r2SCAN run on Ga2 In1 La3 (space group P4/mmm) finished: ρ(300 K) = 48.0 μΩ-cm
r2SCAN run on Ag2 Ba1 Ca1 P2 (space group P-3m1) finished: static dielectric constant κ = 28.5
r2SCAN run on Al5 Bi3 S12 (space group Ia-3d), at 300 K finished: lattice component of thermal conductivity (κl) = 0.86 W m⁻¹ K⁻¹, lattice contribution to thermal conductivity in the isotopically pure limit = 0.87 W m⁻¹ K⁻¹, lattice thermal conductivity κL for 100 nm grains = 0.82 W m⁻¹ K⁻¹, lattice thermal diffusivity = 0.50 mm²/s, isochoric heat capacity Cv = 1.72 MJ/(m³ K), specific-heat-weighted anharmonic phonon linewidth in percent of frequency = 6.6
r2SCAN run on Ca1 Li1 Sb1 (space group Pnma), at 600 K finished: median heat-carrier MFP = 15 nm, v_median of heat-carrying phonons = 2.4 km s⁻¹, median heat-carrier lifetime = 6.0 ps
r2SCAN run on FeGeOS (space group Pca21), at 300 K finished: a-axis lattice thermal conductivity = 1.5 W m⁻¹ K⁻¹, LTC along the b-axis = 2.3 W m⁻¹ K⁻¹, lattice thermal conductivity along the c axis = 2.7 W m⁻¹ K⁻¹
r2SCAN run on SrSc2O4 (space group Fd-3m) finished: specific heat cv at 298 K = 0.576 J g⁻¹ K⁻¹
r2SCAN run on Se2 Zr1 (space group P21/m) finished: high-frequency edge of the phonon DOS = 261 cm^-1, highest longitudinal-optic mode frequency at the Brillouin zone centre = 261 cm^-1, DOS-weighted average phonon frequency ωav = 153 cm^-1, equivalent Debye temperature for the first phonon frequency moment = 293 K, width of the largest phonon bandgap = 0 cm^-1, E_ZPE = 28.4 meV per atom
r2SCAN run on Ni2 Si2 Tb1 (space group I4/mmm) finished: phonon energy ħω below which 50% of the resistivity ρ(77 K) arises = 15 meV
HSE06+SOC run on S1 Se7 Zn8 (space group F-43m), negative charge carriers (e⁻) finished: Seebeck coefficient S at T = 900 K and doping concentration 1e+18 cm⁻³ = -393 μV K⁻¹, Seebeck coefficient S at T = 900 K and doping concentration 1e+19 cm⁻³ = -205 μV K⁻¹, Seebeck coefficient S at T = 900 K and doping concentration 1e+20 cm⁻³ = -70 μV K⁻¹
r2SCAN+rVV10 run on K2AgSb (space group Cmcm) finished: vibrational free energy F_vib at T = 50 K = 16 meV per atom, vibrational free energy F_vib at T = 100 K = 8 meV per atom, vibrational free energy F_vib at T = 200 K = -24 meV per atom, vibrational free energy F_vib at T = 298 K = -67 meV per atom, vibrational free energy F_vib at T = 600 K = -245 meV per atom, vibrational free energy F_vib at T = 1000 K = -542 meV per atom
r2SCAN run on Ag2ZnSiS4 (space group Pmn21) finished: specific heat cv at 298 K = 0.405 J g⁻¹ K⁻¹
r2SCAN+U run on Mn2(HPO3)F2 (space group Pnma), at 600 K finished: phonon frequency below which 50% of the heat is carried = 57 cm^-1, phonon frequency below which 90% of the heat is carried = 189 cm^-1
r2SCAN run on Cu2 Mg1 O4 (space group I41/a), Cu 2p level, reference: copper, in space group 225 finished: EB referred to the valence-band maximum (VBM) = 933.14 eV, chemical shift of the core level = 0.44 eV, initial-state core-level shift = 0.69 eV, final-state part of the XPS binding energy shift = -0.24 eV
r2SCAN run on In1 K1 O6 Te2 (space group Pnma), at 300 K finished: lattice component of thermal conductivity (κl) = 1.5 W m⁻¹ K⁻¹, lattice contribution to thermal conductivity in the isotopically pure limit = 1.5 W m⁻¹ K⁻¹, lattice thermal conductivity κL for 100 nm grains = 1.3 W m⁻¹ K⁻¹, lattice thermal diffusivity = 0.73 mm²/s, isochoric heat capacity Cv = 2.04 MJ/(m³ K), specific-heat-weighted anharmonic phonon linewidth in percent of frequency = 4.8
HSE06+SOC run on Ag2ZnIn2S5 (space group Cm), holes finished: Seebeck coefficient S at T = 900 K and doping concentration 1e+18 cm⁻³ = 634 μV K⁻¹, Seebeck coefficient S at T = 900 K and doping concentration 1e+19 cm⁻³ = 438 μV K⁻¹, Seebeck coefficient S at T = 900 K and doping concentration 1e+20 cm⁻³ = 241 μV K⁻¹, Seebeck coefficient S at T = 900 K and doping concentration 1e+21 cm⁻³ = 74 μV K⁻¹
r2SCAN run on Li1 Nb3 O8 (space group P21/c), at 300 K finished: third- to second-order force ratio F3/F2 in percent at classical thermal displacements = 15, percentage contribution of four-phonon processes to the scattering of heat-carrying phonons = 6, percentage contribution of tunneling to thermal conductivity = 25
r2SCAN run on TiAl3-type Pd3In (space group I4/mmm) finished: single-axis rms displacement u_rms (Pd, 298 K) = 0.084 Å, single-axis rms displacement u_rms (In, 298 K) = 0.082 Å
r2SCAN+rVV10 run on Sn1 Te4 Y4 (space group C2/m) finished: mean Y on-site force constant = 98 N/m, mean Sn on-site force constant = 121 N/m, mean Te on-site force constant = 84 N/m
HSE06+SOC run on O9 P2 Zr2 (space group Cmce), valence-band holes finished: Seebeck coefficient S at T = 600 K and doping concentration 1e+18 cm⁻³ = 771 μV K⁻¹, Seebeck coefficient S at T = 600 K and doping concentration 1e+19 cm⁻³ = 573 μV K⁻¹, Seebeck coefficient S at T = 600 K and doping concentration 1e+20 cm⁻³ = 375 μV K⁻¹, Seebeck coefficient S at T = 600 K and doping concentration 1e+21 cm⁻³ = 186 μV K⁻¹
r2SCAN+rVV10 run on NaSrP (space group P-62m), at 300 K finished: lattice component of thermal conductivity (κl) = 3.3 W m⁻¹ K⁻¹, lattice contribution to thermal conductivity in the isotopically pure limit = 3.3 W m⁻¹ K⁻¹, lattice thermal conductivity κL for 100 nm grains = 2.3 W m⁻¹ K⁻¹, lattice thermal diffusivity = 2.1 mm²/s, isochoric heat capacity Cv = 1.56 MJ/(m³ K), specific-heat-weighted anharmonic phonon linewidth in percent of frequency = 1.9
r2SCAN+SOC run on ZnPdTeO6 (space group P-31c), electrons finished: Seebeck coefficient S at room temperature and doping concentration 1e+18 cm⁻³ = -680 μV K⁻¹, Seebeck coefficient S at room temperature and doping concentration 1e+19 cm⁻³ = -482 μV K⁻¹, Seebeck coefficient S at room temperature and doping concentration 1e+20 cm⁻³ = -286 μV K⁻¹, Seebeck coefficient S at room temperature and doping concentration 1e+21 cm⁻³ = -110 μV K⁻¹
PBEsol+SOC run on Nb2 Sn1 Ta1 (space group P42/mmc) finished: ρ (I ∥ a) at room temperature = 140 μΩ-cm, ρc(300 K) = 130 μΩ-cm
r2SCAN run on RbAu(IO3)4 (space group C2) (remark: signs depend on the cell's orientation) finished: piezoelectric charge constant (d14) = 10.2 pC/N, piezoelectric charge constant (d16) = -21.3 pC/N, piezoelectric charge constant (d21) = -4.7 pC/N, piezoelectric charge constant (d22) = -4.4 pC/N, piezoelectric charge constant (d23) = -7.0 pC/N, piezoelectric charge constant (d25) = 1.0 pC/N
r2SCAN run on Sr3CaO4 (space group Cmmm) finished: high-frequency edge of the phonon DOS = 496 cm^-1, highest longitudinal-optic mode frequency at the Brillouin zone centre = 496 cm^-1, DOS-weighted average phonon frequency ωav = 236 cm^-1, equivalent Debye temperature for the first phonon frequency moment = 452 K, width of the largest phonon bandgap = 0 cm^-1, E_ZPE = 43.9 meV per atom
r2SCAN+SOC run on Ba1 Pd1 Te1 (space group I41md), negative charge carriers (e⁻) (remark: The undoped crystal's own electrons and holes change the coefficient by 10 μV/K or more up to 10¹⁸ per cm³ at 600 K and up to 10¹⁹ at 900 K, and the second set's often at heavier doping and lower temperature too. Those values, of which some even have their sign reversed, hang on the gap, and on giving electrons and holes the same relaxation time. r2SCAN usually makes a gap too narrow. HSE06 gives these bands a gap of 1.08 eV) finished: maximum power factor divided by relaxation time at room temperature = 29 ×10¹⁰ W/(m K² s), maximum power factor divided by relaxation time at 600 K = 63 ×10¹⁰ W/(m K² s), maximum power factor divided by relaxation time at 900 K = 84 ×10¹⁰ W/(m K² s)
r2SCAN run on Co5 Pt1 S8 (space group F-43m) finished: mean Co on-site force constant = 200 N/m, mean Pt on-site force constant = 156 N/m, mean S on-site force constant = 180 N/m
r2SCAN+U run on Co1 O6 P2 (space group C2/c) finished: V/N = 11.9 Å^3/atom [measured: volume = 11.84 Å³/atom (diffraction)]
r2SCAN run on Ba1 Mg2 O8 V2 (space group R-3), at 300 K finished: phonon frequency below which 50% of the heat is carried = 69 cm^-1, phonon frequency below which 90% of the heat is carried = 332 cm^-1
r2SCAN run on Mn1 S1 Se4 Zn4 (space group Imm2), at 300 K finished: lattice component of thermal conductivity (κl) = 12 W m⁻¹ K⁻¹, lattice contribution to thermal conductivity in the isotopically pure limit = 13 W m⁻¹ K⁻¹, lattice thermal conductivity κL for 100 nm grains = 5.4 W m⁻¹ K⁻¹, lattice thermal diffusivity = 7.2 mm²/s, isochoric heat capacity Cv = 1.73 MJ/(m³ K), specific-heat-weighted anharmonic phonon linewidth in percent of frequency = 1.2
r2SCAN+rVV10 run on K3BP2 (space group C2/c) finished: vibrational free energy F_vib at T = 50 K = 40 meV per atom, vibrational free energy F_vib at T = 100 K = 35 meV per atom, vibrational free energy F_vib at T = 200 K = 13 meV per atom, vibrational free energy F_vib at T = 298 K = -18 meV per atom, vibrational free energy F_vib at T = 600 K = -157 meV per atom, vibrational free energy F_vib at T = 1000 K = -397 meV per atom
r2SCAN+rVV10 run on Cl6 Cs2 Ge1 (space group Fm-3m), at 300 K finished: phonon frequency below which 50% of the heat is carried = 33 cm^-1, phonon frequency below which 90% of the heat is carried = 69 cm^-1
r2SCAN+rVV10 run on Ge1 Si1 Te3 (space group P-31m) (remark: without LO-TO splitting) finished: top zone-centre optical mode = 472 cm^-1